First-principles data

[DFT-LDA] TiNbC2 [P-6m2] (remark: without LO-TO splitting): ω_max(Γ) = 683 cm^-1
[DFT (PBEsol)] tetragonal LiAgIn2S4 [I-4] (remark: without LO-TO splitting): ω_max(Γ) = 361 cm^-1
[DFT (PBEsol)] CaZn2P2 [P-3m1], +3% biaxial strain in the (0001) plane (remark: without LO-TO splitting): ω_max(Γ) = 289 cm^-1
[hybrid DFT (HSE06)] alpha′-Ga2S3 [Cc], ε = -1.5% along [010], all other strain components zero (remark: without LO-TO splitting): ω_max(Γ) = 412 cm^-1; vs lab value: unstrained Ga2S3 (Cc): highest zone-centre phonon = 411 cm⁻¹ (powder, infrared spectroscopy)
[MACE-MPA-0 (machine-learned potential)] tetragonal HfRuCuSi2 [I-4m2], +1.5% (001) biaxial strain (remark: without LO-TO splitting): ω_max(Γ) = 465 cm^-1
[DFT (PBEsol)] monoclinic TlSbF4 [C2], -1% (001) biaxial strain (remark: doubtful: it relaxed to a cell whose proportions differ from the given one's by over 8%; without LO-TO splitting): ω_max(Γ) = 468 cm^-1
[hybrid DFT (HSE06)] cubic MnIr3 [Pm-3m] (remark: doubtful; without LO-TO splitting): ω_max(Γ) = 230 cm^-1
[PET-MAD-S 1.6 (machine-learned potential)] tetragonal Ru2Al3 [I4/mmm], +1.12% shear deformation between [100] and [001] (remark: without LO-TO splitting): ω_max(Γ) = 410 cm^-1
[HSE06+D3] monoclinic AuPS2 [Cm], ε_[001] = +0.8%, uniaxial (remark: without LO-TO splitting): ω_max(Γ) = 694 cm^-1
[DFT (r2SCAN)] alpha-NbPd3, -0.5% (110) biaxial strain (remark: without LO-TO splitting): ω_max(Γ) = 214 cm^-1
[DFT (PBEsol)] orthorhombic Si2N2O [Cmc21] (remark: without LO-TO splitting): ω_max(Γ) = 1053 cm^-1
[PET-MAD-S 1.6 (machine-learned potential)] trigonal InGa2AlP4 [P3m1], lattice parameters set to InGa2AlAs4 values (remark: without LO-TO splitting): ω_max(Γ) = 396 cm^-1